First-principles data

Cu5Cl4Br (I4/mmm) was studied in PBE+D3(BJ), where its hole eff. mass (directional harmonic avg.) equals 0.669 m_0.
Al₅InAs₃P₃ (P1) was studied in PBE0@PBE, where its theoretical Eg (direct) equals 2.911 eV.
In₂Ga₃PAs₄ (R3m) was studied in PBE+D3, where its average volume per atom equals 25.1 Å³ per atom.
La₂Y₂Sc₂O₉ (P3m1) was studied in LDA (remark: doubtful), where its hole eff. mass (directional harmonic avg.) equals 4.266 m_0.
Sr₂ZrO₄ (Pbam) (ε_biax = -0.5% in the (010) plane) was studied in PBE, where its hole eff. mass (directional harmonic avg.) equals 1.422 m_0, its strain energy equals 0.516 meV atom⁻¹ and its mean biaxial stress (tension positive) equals -0.926 GPa.
Within HSE06@PBE, a two-dimensional crystal of ordered SnSe₀.₅Te₀.₅ (remark: doubtful: the k-points may have missed a band edge, or a crossing of bands) is found to have an EA of 3.26 eV.
B2 NbRu was studied in SCAN (remark: without LO-TO splitting), where its highest Γ-point phonon frequency equals 134 1/cm.
Na3Sb (Pmm2) (+2.4% uniaxial strain along [010], other dimensions held) was studied in SCAN (remark: doubtful), where its D(E) averaged from about 0.2 eV below to about 0.2 eV above EF equals 0.208 states/eV per atom and its Fermi velocity averaged over the Fermi surface equals 7.068 10⁵ m/s.
Within SCAN, CrSi (P213) is found to have a D(E) averaged from about 0.2 eV below to about 0.2 eV above EF of 0.763 states/eV per atom, a spin polarization ratio near the Fermi energy of 37.33 % and a largest atomic spin magnetic moment of 1.336 Bohr magnetons.
Within HSE06, GaAlNP (R3m) (at 2.5 GPa) is found to have a theoretical energy band gap of 0.00 eV.
Within LDA, Ba₂SnTiO₆ (P4/mmm) (space group Pmm2 prior to optimization) is found to have a theoretical energy band gap of 2.11 eV.
Within PBEsol, CdZn₃S₂Te₂ (Cmm2) (ε_biax = +2% in the (010) plane) is found to have an average volume per atom of 25.4 Å³ per atom.
Within PET-OMAD-S (machine-learned potential), BiVO₄ (Cmmm) is found to have a frequency of the lowest Γ-point optical mode (negative values denote imaginary frequencies) of -377.2 1/cm.
Within r2SCAN, orthorhombic RuB₂ (ε_biax = +1.6% in the (001) plane) is found to have an average volume per atom of 9.2 Å³ per atom. In the lab, unstrained RuB2 (Pmmn) shows a volume of 8.97 Å³/atom (diffraction).
Within HSE06, HfSSe (P3m1) (+4.5% shear strain between [1-100] and [0001]) is found to have a theoretical energy band gap of 1.22 eV.
Within PBE, Cr2Nb4C3 (P-3m1) (remark: doubtful) is found to have a D(E) averaged from about 0.2 eV below to about 0.2 eV above EF of 0.666 states/eV per atom.
Within PBE, Cd₃SSeTe (Cm) is found to have an average volume per atom of 30.5 Å³ per atom.
Within LDA, RuCoAl₂ (P2₁) is found to have a lattice constant a of 4.652 Å, a lattice constant b of 4.626 Å, a cell parameter along the c axis of 4.663 Å, a density of 7.083 g/cm³, a mean nearest-neighbor separation of 2.387 Å and an angle β between the conventional lattice vectors a and c of 90.44 deg.
Sn₃Se₂Te (P3̄m1) (ε_biax = +0.75% in the (0001) plane) was studied in SevenNet-0 (machine-learned potential), where its strain energy equals 0.420 meV atom⁻¹ and its mean biaxial stress (tension positive) equals 0.297 GPa.
Within optB88-vdW, Hf5S6Se4 (P-3m1) (P-3m1 order with 40% unlike pairs) (remark: doubtful: it includes the strain energy of another functional's geometry) is found to have a total-energy difference E − E(ordered P3m1) of -2.160 meV atom⁻¹.
ordered Hf₀.₂₅Zr₀.₇₅O₂ (Pmm2) (under uniaxial strain of -1% in the [010] direction) was studied in PBEsol, where its largest Hf–ligand distance in the first coordination shell equals 2.067 Å and its mean strain normal to the load axis equals 0.353 %.
Within PBE, BaTiO₃ (P4mm) (same cell size and shape as PbTiO₃) is found to have a bulk modulus B0 of 68 GPa. Measurements on unstrained BaTiO3 (P4mm) find a bulk modulus of 161.92 GPa.
Within PBE, C2Si (P3m1) is found to have a Debye characteristic temperature from elastic data of 1241 K.
SiSe₂ (C2) (ε_biax = -2% in the (001) plane) was studied in HSE06@PBE, where its theoretical energy band gap equals 2.28 eV. Experiment gives unstrained SiSe2 (phase not stated) a band gap of 2.4 eV.
MoReS₄ (Pm) (ε_biax = +1% in the (001) plane) was studied in PBE+D3(BJ), where its average volume per atom equals 17.2 Å³ per atom.
MgBe2P2 (P-3m1) (-2.4% uniaxial strain along [11-20]) was studied in PBE, where its static k value equals 17.3.
A two-dimensional crystal of HSnPO₃ (+0.75% in-plane uniaxial strain perpendicular to the shortest lattice vector) was studied in HSE06@PBE, where its E_vac − E_VBM equals 6.88 eV.
VSnTe₄ (P2/m) was studied in PBE+D3(BJ), where its density equals 6.832 g/cm³, its mean nearest-neighbor separation equals 2.734 Å, its lattice constant a equals 6.023 Å, its lattice constant b equals 3.744 Å, its cell parameter along the c axis equals 7.360 Å and its angle β between the conventional lattice vectors a and c equals 95.05 deg.
Within vdW-DF-cx, ordered CuS₀.₆₂₅Se₀.₃₇₅ (P3m1) (remark: doubtful: it includes the strain energy of another functional's geometry) is found to have a formation enthalpy of -0.10 eV/atom.
Within PBE, SrNi2As2 (I4/mmm) (-1.2% biaxial strain in the (001) plane) is found to have a D(E) averaged from about 0.2 eV below to about 0.2 eV above EF of 0.681 states/eV per atom, a strain energy of 1.910 meV atom⁻¹ and a mean biaxial stress (tension positive) of -1.251 GPa.
perovskite CsCdF₃ (under uniaxial strain of +3.6% in the [001] direction) was studied in GLLB-SC, where its electron effective mass equals 0.48 m_0.
TaNbCN (P3m1) was studied in PET-MAD-S 1.6 (machine-learned potential), where its bulk modulus B0 equals 222 GPa.